Simulation summary

Ca4Cu4As2BiSb in Imm2 | optB88-vdW | density of states within about 0.4 eV of the Fermi energy: 0.166 states/eV per atom
tetragonal V₄GaGe in P4/mmm, tetragonal, under biaxial strain of +1% in the (001) plane | DFT-r2SCAN | out-of-plane strain ε_⊥ for the (001) orientation: -0.724 %
CuHg2GaTe2S2 in C2 | DFT-HSE06 | hole effective mass (harmonic mean over directions): 0.222 m0 | E_mix (ref. CuHg₂GaTe₄ and CuHg₂GaS₄, both I4̄2m): 23.94 meV per atom
Pd2AgZn in Fm-3m, at 8 GPa | DFT-r2SCAN | lattice parameter along the a axis: 6.123 Å | theoretical density: 11.17 g/cm3 | average nearest-neighbor distance: 2.651 Å | shortest Pd–X distance (X in the first shell): 2.651 Å | distance from Pd to its farthest first-shell neighbor: 2.651 Å | volumetric strain: -4.645 %
tetragonal BeAg₂GeS₄ in I4̄, tetragonal, shear strain of +2.25% between the [110] and [001] directions | r²SCAN+D3(BJ)-ATM | calculated direct gap E_g,dir: 1.960 eV
tetragonal YRuSi in P4/nmm, tetragonal, in the YFeSi lattice | DFT-PBEsol (remark: without LO-TO splitting) | maximum zone-center phonon frequency (no LO-TO splitting): 389 cm-1
MnP-type PtGe in Pnma, orthorhombic, under biaxial strain of -3% in the (001) plane | DFT-PBEsol | average volume per atom: 15.8 Å³ per atom [expt.: unstrained PtGe (Pnma): volume 16.08 Å³/atom (diffraction)]
wurtzite MgTe, under biaxial strain of +3% in the (0001) plane | DFT-r2SCAN | average volume per atom: 34.9 Å³ per atom [expt.: unstrained MgTe (P63mc): volume 33.00 Å³/atom (diffraction)]
Hf4TaW3Si4 in I-42m | DFT-PBEsol | lowest zone-centre optic mode frequency (negative when imaginary): -26.99 cm-1
SrMg3Si2 in Pn-3m | PET-OMat-S (machine-learned potential) | v_t (polycrystal): 2.836 km s⁻¹ | elastic Debye temperature θ_D: 319.6 K
InAlSe2 in Cc | DFT (LDA) (remark: doubtful: it relaxed to a cell whose proportions differ from the given one's by over 8%) | average volume per atom: 25.2 Å³ per atom
trigonal Ti₂NbIr₉ in P3̄m1, trigonal | DFT-r2SCAN | E_f: -0.77 eV atom⁻¹
tetragonal SrCa₃S₄ in P4/mmm, tetragonal, under uniaxial strain of -0.75% in the [110] direction | r²SCAN+D3(BJ) | strain energy: 0.575 meV per atom | axial stress under uniaxial loading (tensile positive): -1.046 GPa
α-TiCr₂, under uniaxial strain of +0.5% in the [111] direction | DFT-HSE06 | calculated band gap: 0.00 eV
zinc-blende BeS, under biaxial strain of -2% in the (111) plane | DFT-r2SCAN | calculated band gap: 3.44 eV [expt.: unstrained BeS (F-43m): band gap 5.5 eV]
WZnAl2 in I-4m2 | DFT-r2SCAN | lattice parameter along the a axis: 3.703 Å | unit-cell parameter c: 8.457 Å | theoretical density: 8.684 g/cm3 | average nearest-neighbor distance: 2.618 Å | shortest Zn–X distance (X in the first shell): 2.618 Å | distance from Zn to its farthest first-shell neighbor: 2.810 Å
tetragonal CaNiSi₃ in I4mm, tetragonal | DFT-r2SCAN | ρλ along the c-axis: 20.52 10⁻¹⁶ Ω m²
rhombohedral HgAlPSe in R3m, rhombohedral | DFT-PBEsol | elastic Debye temperature θ_D: 250.4 K
tetragonal Ba₂MgF₆ in I4/mmm, tetragonal, under biaxial strain of +1.5% in the (001) plane | PET-MAD-S 1.6+D3(BJ) (machine-learned potential) | strain energy: 2.659 meV per atom | mean in-plane stress σ_∥ (positive = tensile): 1.868 GPa
rhombohedral Ga₅PAs₃Sb in R3m, rhombohedral, under uniaxial strain of +2.25% in the [112̄0] direction | DFT-PBEsol (remark: without LO-TO splitting) | maximum zone-center phonon frequency (no LO-TO splitting): 346 cm-1
cubic In₄P₃Sb in P4̄3m, cubic | DFT-r2SCAN | lowest zone-centre optic mode frequency (negative when imaginary): 57.52 cm-1 | mean phonon thermal conductivity κ_ph at a temperature of 300 K: 20.00 W/(m K) | orientation-averaged phonon thermal conductivity at 300 K for isotopically pure material: 20.11 W/(m K)
MgZn3Se2Te2 in Pm, on the lattice of CdZn3Se2Te2 | DFT-HSE06 (remark: without LO-TO splitting) | maximum zone-center phonon frequency (no LO-TO splitting): 269 cm-1
rhombohedral Ge₃Sn₆C in R3m, rhombohedral | DFT-PBEsol | average volume per atom: 27.2 Å³ per atom
orthorhombic Al₃P₂As in Imm2, orthorhombic | r²SCAN+D3(BJ) | hole effective mass (harmonic mean over directions): 0.363 m0